Experiment gives Al2GaN3 (alloy, P63mc) a band gap of 4.87 eV (film, optical transmittance and reflectance). At the DFT-PBEsol level, Al<sub>2</sub>GaN<sub>3</sub> in I4/mmm ((001) in-plane biaxial strain of -2.4%, no out-of-plane cell relaxation) shows a calculated lowest direct bandgap of 3.951 eV.
At the HISS level, calcium hexafluoroplumbate in Fm-3m shows a calculated lowest direct bandgap of 7.108 eV.
At the HSE03 level, Mg<sub>2</sub>Ca<sub>2</sub>AsS<sub>2</sub>Cl in Imm2 shows a calculated lowest direct bandgap of 2.599 eV and a reciprocal of the direction-averaged inverse hole effective mass of 0.582 m0.
According to SCAN, AgHBrI in Pm has a calculated lowest direct bandgap of 2.153 eV.
According to hybrid DFT (HSE06), BiCd<sub>3</sub>ClI<sub>2</sub> in Pm has a calculated lowest direct bandgap of 0.645 eV.
In the lab, CuGaTe2 (I-42d) shows a band gap of 1.24 eV (300 K, p-type). According to hybrid DFT (HSE06), chalcopyrite copper gallium telluride (-3% [110] uniaxial strain) has a calculated lowest direct bandgap of 1.249 eV, a strain energy E<sub>s</sub> of 5.885 meV per atom and a stress along the uniaxial loading direction (positive for tension) of -2.298 GPa.
At the revPBE0 level, Cu<sub>2</sub>MgGeSe<sub>4</sub> in I-42m (-3% [001] uniaxial strain) shows a calculated lowest direct bandgap of 1.915 eV.
At the DFT (LDA) level, Rb2YScSe4 in P2/m (+2.4% uniaxial strain along [001], other dimensions held) shows a calculated lowest direct bandgap of 1.448 eV.
According to hybrid DFT (HSE06), ordered Sn<sub>0.75</sub>Si<sub>0.25</sub>O<sub>2</sub> in P-4m2 (under an applied pressure of 2.5 GPa) has a calculated lowest direct bandgap of 3.815 eV.
At the DFT-PBEsol level, Bi2Ti4O11 in C2/m (-1% uniaxial strain along [010]) shows a calculated lowest direct bandgap of 2.545 eV.
At the PBE0 level, NaAsH<sub>2</sub> in Cm shows a calculated lowest direct bandgap of 2.961 eV.
According to r2SCAN-L, SrGa4O7 in C2/c (-0.8% uniaxial strain along [001]) has a calculated lowest direct bandgap of 2.754 eV.
At the DFT (LDA) level, RhYLiP in F-43m shows a calculated lowest direct bandgap of 1.146 eV.
At the PBEsol+D3(BJ)+SOC level, AlGa<sub>2</sub>PAs<sub>2</sub> in I-4m2 (under an applied pressure of 0.5 GPa) shows a calculated lowest direct bandgap of 1.255 eV.
At the hybrid DFT (HSE06) level, Sr2BN2Br in R-3m shows a calculated lowest direct bandgap of 3.876 eV.
According to HLE17, MgSnO2 in I4mm (-0.5% biaxial strain in the (100) plane) has a calculated lowest direct bandgap of 2.957 eV.
According to evGW@r2SCAN, ordered Hg<sub>0.25</sub>Mg<sub>0.75</sub>S<sub>0.5</sub>Se<sub>0.5</sub> in Pmm2 has a calculated lowest direct bandgap of 3.054 eV.
At the PBE0 level, SrCd<sub>2</sub>Br<sub>6</sub> in P-62m shows a calculated lowest direct bandgap of 2.840 eV.
At the SCAN0 level, BaCu2TiS3Se in P1 shows a calculated lowest direct bandgap of 2.804 eV.
According to ωB97X, GaAl2P2As in P3m1 has a calculated lowest direct bandgap of 7.098 eV.
According to PBEsol0, Ca3Al2O6 in I4/mmm (at 6 GPa) has a calculated lowest direct bandgap of 5.063 eV.
At the sX-LDA level, magnesium acetylide in P4<sub>2</sub>/mnm ((110) in-plane biaxial strain of +1.6%, no out-of-plane cell relaxation) shows a calculated lowest direct bandgap of 3.625 eV.
At the DD-RSH-CAM level, Zn<sub>2</sub>KBO<sub>3</sub>Cl<sub>2</sub> in R32 shows a calculated lowest direct bandgap of 8.716 eV.
According to M05-2X, ordered AuBr<sub>0.25</sub>Cl<sub>0.75</sub> in Amm2 has a calculated lowest direct bandgap of 4.729 eV.